Task: estimate the r2SCAN meta-GGA result for InSb.
Answer: V/N 35.2 Å3/atom
When it is measured, the volume is 33.85 Å³/atom (diffraction).

Task: estimate the GGA-PBEsol result for V substituting for Zr in Zr3O (P6322) (1 in 18).
Answer: lattice parameter a 5.551 Å, cell length c 5.128 Å, average of the 2 shortest interatomic distances from the doping site 2.095 Å and atomic volume change ΔΩ/Ω$_{0}$ -1.987 %

Task: estimate the GGA-PBEsol result for Na4MgCdCl8 (P2/m).
Answer: K$_{0}$ 28 GPa

Q: What does WC give for orthorhombic MgGeN$_{2}$(100) (Pna2$_{1}$) (13.7 Å thick layer)?
A: The ionization potential is 4.60 eV.

Task: estimate the HSE06@PBE result for LaLuO$_{3}$(11$\bar{2}$0) (P3m1) (7.5 Å thick layer).
Answer: ionization potential 5.50 eV

Q: What does HSEsol give for ScAlPAs(100) (Pmn2$_{1}$) (6.1 Å thick layer)?
A: The calculated energy gap is 1.45 eV.

Q: What does GGA-PBEsol give for the point defect Al$_\text{Si}$ in alpha-WSi$_{2}$ (substitution level 1/18) (remark: doubtful: it includes the strain energy of another functional's geometry)?
A: The energy of substitution is 0.26 eV.

Q: What does HSE06@PBE give for Mg$_{2}$Zn$_{3}$Te$_{5}$ (Imm2)?
A: The calculated minimum direct energy gap is 2.479 eV.

Task: estimate the GGA-PBEsol result for the (010) surface of WMn (Cmm2) (6.4 Å film).
Answer: electronic density of states near the Fermi level (within about 0.2 eV) 1.222 states/eV per atom, spin polarisation near the Fermi level 17.43 % and largest atomic spin magnetic moment 1.784 Bohr magnetons

Q: What does PBE+D3(BJ) give for the neutral point defect Se$_\text{i}$ in Cd$_{2}$SSe (P3m1) (36-atom cell, chemical potentials of the pure elements) (remark: doubtful: it includes the strain energy of another functional's geometry)?
A: The E$_{form}$ is 1.31 eV.

Q: What does PBEsol+U give for Zn$_{2}$SeTe(11$\bar{2}$0) (P3m1) (4.1 Å thick layer) (remark: doubtful: it includes the strain energy of another functional's geometry)?
A: The surface energy σ is 0.28 J/m^2.

Q: What does GGA-PBE give for Sr4PtAu3As4 (P63/mmc)?
A: The density is 7.902 g/cc, the mean nearest-neighbor separation is 2.816 Å, the lattice parameter a is 8.899 Å, the cell length c is 8.800 Å, the average distance from Pt to its 3 nearest neighbors is 2.497 Å and the average distance from Au to its 3 nearest neighbors is 2.594 Å.

Task: estimate the HSE06@PBE result for the (001) facet of open-framework Si (Si24) (Cmcm) (6.4 Å thick hydrogen-passivated film).
Answer: electron affinity (EA) 3.54 eV

Q: What does PET-OMat-S (machine-learned potential) give for cubic ZrN?
A: The longitudinal wave velocity of the polycrystalline aggregate is 7.557 km/s, the aggregate shear-wave velocity V$_{S}$ is 4.237 km/s and the elastic Debye temperature θ$_{D}$ is 610.9 K.
As measured, ZrN (Fm-3m) has a Debye temperature of 515 K (B1, calorimetric, computed per mole of metal atoms, not per mole of all atoms, low-temperature specific heat).

Task: estimate the PET-OMAD-S (machine-learned potential) result for YNb5VSn6 (Cmm2).
Answer: aggregate shear-wave velocity V$_{S}$ 2.963 km/s and elastic Debye temperature θ$_{D}$ 358.6 K

Q: What does GGA-PBE give for CoNiF$_{4}$(010) (Cmmm) (13.3 Å thick layer)?
A: The mean nearest-neighbor separation is 2.013 Å, the film thickness t from the outermost nuclear positions is 12.69 Å and the shortest interatomic contact is 1.974 Å.

Q: What does GGA-PBE give for VNiSi(110) (F$\bar{4}$3m) (5.8 Å thick layer)?
A: The magnetic moment is 0.12 μ_B/atom.

Task: estimate the r2SCAN meta-GGA result for a 2D slab of SnPtSe$_{4}$.
Answer: ionization potential 5.82 eV

Task: estimate the MS2 result for a 2D slab of GeTiO$_{3}$ (R$\bar{3}$) (2L).
Answer: electron affinity (EA) 3.94 eV

Q: What does PBE+D3(BJ) give for Si$_{2}$GeSn(11$\bar{2}$0) (R3m) (4.1 Å thick hydrogen-passivated film)?
A: The calculated energy gap is 2.06 eV.

Q: What does r2SCAN meta-GGA give for Ag$_{3}$Pt (Pm$\bar{3}$m)?
A: The calculated energy gap is 0.00 eV.

Q: What does optB88-vdW give for NbS(11$\bar{2}$0) (P$\bar{6}$m2) (6.5 Å thick layer)?
A: The electronic density of states near the Fermi level (within about 0.2 eV) is 0.765 states/eV per atom.

Q: What does PBE+D3 give for Cs$_{2}$SnGeBrCl$_{5}$ (Pmmm)?
A: The harmonic average of the effective mass of holes over crystal directions is 0.092 m₀.

Q: What does MACE-MPA-0 (machine-learned potential) give for BaCaHf$_{2}$O$_{6}$ (I$\bar{4}$2m)?
A: The V/N is 14.0 Å3/atom.